Simulation summary

1. Bi2NbVO8 (I-4m2): DFT (PBEsol) orientationally averaged electronic relative permittivity ε<sub>r</sub>,∞ 5.515, n<sub>∞</sub> (orientational average) 2.348, linear birefringence (e-ray index minus o-ray index) 0.303
2. Ni<sub>2</sub>CoSi<sub>4</sub>Ge<sub>2</sub> (Imm2): MACE-MPA-0 (machine-learned potential) shear sound speed (polycrystalline) 2.913 km s⁻¹, Debye characteristic temperature from elastic data 404.1 K
3. SnCdPt<sub>2</sub> (P-6m2), neutral Sn vacancy, 32-atom host supercell: DFT (PBE) average outward displacement of the defect's nearest neighbors 0.038 Å, displacement d<sub>max</sub> of the most displaced host atom 0.063 Å
4. TiP-type ZrAs: DFT (PBEsol) length of lattice vector a 3.785 Å, lattice constant c 12.84 Å, theoretical density 6.926 g/cm³, mean nearest-neighbour (NN) spacing 2.680 Å, shortest interatomic distance d<sub>min</sub> 2.648 Å [measured: a = 3.805 Å (powder X-ray diffraction)]
5. Zn2SeTe (P-4m2), neutral Se-on-Te antisite, 32-atom cell: RPBE calculated largest spacing between adjacent energy levels near the Fermi level 1.148 eV, calculated energy of the lowest unoccupied state relative to the highest occupied state 1.148 eV [measured: undoped ZnSe0.5Te0.5 (alloy, F-43m): band gap 2.3 eV]
6. CuNaSe (100) surface (P4/nmm), thickness t = 6.0 Å: DFT (PBEsol) ionization potential (IP) 3.5 eV
7. W (Im-3m): optB88-vdW DOS within ~0.4 eV of E<sub>F</sub> 0.506 states/eV per atom
8. ScGaAl2N4 (P-42m): HSE06 hybrid DFT calculated band gap 4.4 eV